According to GGA-PBEsol, a sheet of SrSbSe2H has a vertical distance between the top and bottom atoms of 10.94 angstrom, a length of lattice vector a of 4.057 angstrom and a mean distance d_avg of the 4 nearest atoms from the H site of 2.473 angstrom.
At the SevenNet-l3i5 (machine-learned potential) level, clinoenstatite (MgO3Si) (space group P21/c) (biaxially strained by +0.8% in the (010) plane) shows an average volume per atom of 11 Å^3/atom. Experiment gives unstrained MgO3Si (P21/c) a volume of 10.61 Å³/atom (diffraction).
According to GGA-PBEsol, Sc3PO7 (space group R3m) has an E_form of -3.2 eV/atom.
According to r2SCAN+rVV10, B3N4Sc (space group Imm2) has an average DOS within approximately ±0.2 eV of the Fermi level of 0.076 states/eV per atom.